[SCAN] NaZnP [P63/mmc]: hole effective mass (harmonic mean over directions) = 0.235 m0
[PBEsol] La2Ni2GeSi [P-6m2]: formation energy per atom = -0.72 eV per atom
[PET-OMat-S (machine-learned potential)] SrYSi4 [I-4m2]: mean atomic volume = 21.1 A^3/atom
[MACE-MPA-0 (machine-learned potential)] Cs2NbOF5 [I4mm]: mean atomic volume = 23.6 A^3/atom
[r2SCAN] CuV2O6 [P-1], uniaxial [001] strain of -1%: largest single-site spin moment (m_max) = 0.661 Bohr magnetons, elastic strain energy = 0.253 meV atom⁻¹, uniaxial stress σ (positive in tension) = -0.683 GPa; vs observed: unstrained CuV2O6 (triclinic, P-1): ordered moment 0.7 μB (for Cu, 0 K, powder neutron diffraction with NMR extrapolation)
[SevenNet-l3i5 (machine-learned potential)] L12 TiPd3, (001) biaxial strain, ε = -2%: lowest Γ-point phonon frequency excluding acoustic modes (imaginary reported as negative) = 61.92 1/cm
[PBEsol] Na2SrI4 [C2/m] (remark: without LO-TO splitting): highest Γ-point phonon frequency = 159 1/cm
[SOGGA] Ba2Cu2HfSe5 [C2/m]: formation energy per atom = -1.28 eV per atom
[r2SCAN] RbNbSe3 [Cmc21], (001) biaxial strain, ε = -1%: longest Se–neighbour distance in the first coordination sphere = 2.901 Å, out-of-plane strain ε⊥ for the (001) orientation = 0.175 %
[PBEsol] Au3Tl2InO6 [C2/m]: density of electronic states g(E) within roughly 0.4 eV on either side of the Fermi level = 0.265 states/eV per atom, polycrystalline shear modulus in the Voigt-Reuss-Hill approximation = 24.47 GPa, Young's modulus (Voigt–Reuss–Hill average) = 68.48 GPa, polycrystalline Poisson's ratio ν (Hill average) = 0.400, longitudinal acoustic velocity (polycrystalline average) = 3.698 km/s, polycrystalline shear wave velocity = 1.513 km/s
[MS-PBEl] L10 CdPt: density of electronic states g(E) within roughly 0.4 eV on either side of the Fermi level = 0.277 states/eV per atom
[MS2] NiAlP [F-43m]: density of electronic states g(E) within roughly 0.2 eV on either side of the Fermi level = 0.167 states/eV per atom, mean Fermi velocity ⟨vF⟩ = 4.481 10⁵ m/s